Computed values

| Crystal | Symmetry | Case | Functional | Remark | Result | measured |
|---|---|---|---|---|---|---|
| Ti₂Na₂As₂O | #139 | - | revPBE+D3 | in its own antiferromagnetic order | magnetic moment 0.0 μB/atom | - |
| Pr₂Te₄O₁₁ | #15 | - | r2SCANh | 4f levels left out | calculated bandgap 4.6 eV | - |
| Ni2HfGa | Fm-3m | - | DFT-PBE | - | volume per atom 14 A^3/atom | volume = 13.81 Å³/atom (diffraction) |
| 3R-InAgO₂ | - | - | DFT-PBEsol | - | volume per atom 15 A^3/atom | volume = 14.63 Å³/atom (diffraction) |
| HgF | #139 | - | revPBE+D3 | - | volume per atom 20 A^3/atom | volume = 18.25 Å³/atom (diffraction) |
| sillenite Bi₁₂SiO₂₀ | - | at the r²SCAN equilibrium geometry | QSGW | - | calculated bandgap 4.8 eV | band gap = 3.25 eV (298 K) |
| CuRb₂Cl₄ | #64 | - | DFT-r2SCAN | - | atomization energy per atom 3.15 eV atom⁻¹ | - |
| B1 YbAs | - | - | optB88-vdW | - | volume per atom 24 A^3/atom | volume = 23.12 Å³/atom (diffraction) |